Within PBE, FeGe3SeSTe2 in Pm (remark: not the ground state) is found to have an E_form of -0.03 eV/atom. Within PBE+D3(BJ), a freestanding sheet of AsSSbTe2 (remark: doubtful) is found to have a VBM depth below vacuum of 5.93 eV. orthorhombic LaNbO6Pb2 in Pmm2 was studied in PBE, where its harmonic mean of the directional hole effective masses equals 0.968 m₀. monoclinic ordered Ga0.75Al0.25As in Cm (+3% uniaxial deformation along [001]) was studied in PBEsol, where its cell parameter a equals 13.32 Å, its cell parameter along the b axis equals 7.977 Å, its unit-cell parameter c equals 9.871 Å, its calculated density equals 4.775 g cm⁻³, its ⟨d_NN⟩ equals 2.462 Å and its minimum first-shell distance around Ga equals 2.461 Å. monoclinic GaInO3 in Cm (ε = +3% along [010], all other strain components zero) was studied in HSE06@PBE, where its computed minimum vertical band gap equals 2.749 eV. Measurements on unstrained GaInO3 (β-Ga2O3 type, C2/m) find a band gap of 3.3 eV (approximate). rhombohedral AlMoN2 in R-3m was studied in PET-OMAD-S (machine-learned potential), where its C44 equals 249.8 GPa, its Hill-averaged Poisson ratio equals 0.206, its v_L (polycrystal) equals 9.362 km s⁻¹, its aggregate shear-wave velocity V_S equals 5.697 km s⁻¹ and its Θ_D (elastic) equals 901.8 K. monoclinic O6Si2Sn in C2 (-1.6% (001) biaxial strain) was studied in HSE06@PBE, where its computed energy band gap equals 5.10 eV. hexagonal FeTe2Zr6 in P-62m was studied in PBE, where its V/N equals 21.2 A^3/atom. Within RPBE+D3, InGaSbAs in P3m1 (remark: doubtful: it includes the strain energy of another functional's geometry) is found to have an E_form of -0.12 eV/atom. tetragonal GaRu3 in I4/mmm (with the lattice vectors of Mn3Ga) was studied in LDA, where its mean density of states in a window of roughly ±0.2 eV centred on E_F equals 1.042 states/eV per atom and its average electron speed at the Fermi level equals 3.847 10⁵ m/s. A freestanding sheet of ordered ReS1.5Se0.5 was studied in PBE+SOC, where its mean density of states in a window of roughly ±0.2 eV centred on E_F equals 0.250 states/eV per atom. Within HSE03, WSeS in P-6m2 is found to have a computed energy band gap of 0.90 eV. Measurements on WSeS (P3m1) find an optical gap of 1.84 eV (film, 1 layer, photoluminescence band centre). Within PET-OMat-S (machine-learned potential), AlSbFe2O6 in R3 is found to have a Voigt–Reuss–Hill shear modulus of 79.43 GPa, a Hill-averaged Young's modulus of 206.5 GPa, a C11 of 309.7 GPa, a C12 of 137.6 GPa, a C13 of 105.3 GPa and a C33 of 247.7 GPa. Within LDA, rhombohedral PbSn in R-3m (+3% (10-10) biaxial strain) is found to have a lowest optical phonon frequency at Γ (imaginary shown as negative) of 18.64 cm-1. rhombohedral PbSb2Si in R3m was studied in PBEsol, where its cell parameter a equals 4.746 Å, its unit-cell parameter c equals 19.49 Å, its calculated density equals 6.273 g cm⁻³ and its ⟨d_NN⟩ equals 2.744 Å. Within PET-OMat-S (machine-learned potential), tetragonal CoNi2RuSi8 in P4mm (-1.5% (100) biaxial strain) is found to have a V/N of 13.5 A^3/atom.